Calculated properties

According to r2SCAN, Hf2ZrC2 in C2/m has a crystallographic density D_x of 10.33 g cm⁻³, a formation energy with respect to competing phases of 1 meV atom⁻¹, an atomisation energy per atom of 7.68 eV/atom and a D(E_F) of 0.35 per eV per atom.
At the r²SCAN+rVV10 level, ordered Hg₀.₂₅Cd₀.₇₅Se (120) in Pmn2₁ shows a surface formation energy of 0.37 J/m².
At the r²SCAN+rVV10 level, CuGa2AsTe2 in Cm shows a modulus of elasticity in shear of 32 GPa and an elastic modulus of 83 GPa.
At the r²SCAN+rVV10 level, CaZrBi in P4/nmm shows a net spin moment of 0.00 μB/atom.
According to r2SCAN, rock-salt TiN in Fm-3m (metal: Cs, role: anode) has a specific capacity for cesium down to 0.05 V of 0 mAh/g.
At the r2SCAN level, ordered Ta₂.₅Nb₂.₅W in C2/m shows a net spin moment of 0.00 μB/atom.
At the PBEsol level, Hf₃SnC (021) in Cmcm shows a surface formation energy of 2.09 J/m².
At the G0W0 with spin-orbit coupling level, HgCd2Te3 in Cc shows a theoretical bandgap energy of 0.78 eV.
At the r²SCAN+rVV10, against HSE06's band edges level, substitutional Ge on the Te site in hexagonal cadmium(II) telluride shows an E_C − E_D of 1.40 eV, an E_A − E_V of 0.71 eV and a depth ΔE of the deepest defect level from the closer of E_c and E_v of 0.71 eV.
According to HSE06, In₈Al(AsF₆)₇F₆ in R-3 has a theoretical bandgap energy of 1.98 eV.
At the r2SCAN level, MnCo₅Al₂ in I4/mmm shows a theoretical bandgap energy of 0.00 eV.
At the r2SCAN level, the (011) surface plane of NaNbO₃ (sodium niobium oxide) in Pnma shows a surface formation energy of 0.22 J/m².
According to r²SCAN+rVV10, CoIn₇As₈S₃₂ in I-4 (remark: the magnetic order is undecided) has a highest magnetic moment on any atom of 2.42 Bohr magnetons, a saturation magnetisation μ_0M_s of 0.04 T and an E(lowest non-FM order) − E(FM) of -1 meV per magnetic atom.
At the r2SCAN level, the (111) surface of LaPd2Au in P4/mmm shows a work function Φ of 3.52 eV.
At the r2SCAN level, a neutral N vacancy in Hf4N5 in I4/m (N-rich) shows a defect formation energy of 3.74 eV.
At the r²SCAN+U level, NdFe₃(BO₃)₄ (neodymium iron borate) in R32 shows an atomic volume of 10.2 Å^3/atom. In experiments on it, the volume is 10.07 Å³/atom (diffraction).
At the RPBE level, the (11-20) surface of Mn6Co6Ga3Ge in R-3m shows a H adsorption energy (RPBE) of -0.72 eV, a S adsorption energy (RPBE) of -2.372 eV and a DFT-RPBE ΔΔE_ads(H − S) of 1.65 eV.
At the r2SCAN level, Mg₂Ni₃Si (02-21) in R-3m (non-spin-polarized) shows a work function Φ of 4.33 eV.
At the r²SCAN+rVV10 level, the (100) surface of KPt4Ge2 in P42/mnm shows a work function Φ of 3.18 eV.
According to r²SCAN+rVV10, MgAs4 in P41212 has a minimum anti-site pair energy of 2.70 eV.
At the r2SCAN level, Hf3B4 in Immm shows a modulus of elasticity in shear of 203 GPa and an elastic modulus of 468 GPa.
According to PBEsol, MoB₃ (molybdenum triboride) in R-3m has an atomic volume of 9.0 Å^3/atom.
According to r2SCAN, V₆GaSn (100) in Pm-3 has a r2SCAN-calculated energy of nondissociative adsorption of NH₃ of -1.21 eV.
At the G0W0 with spin-orbit coupling level, HgBe₂Te₃ in Cc shows a theoretical bandgap energy of 2.16 eV.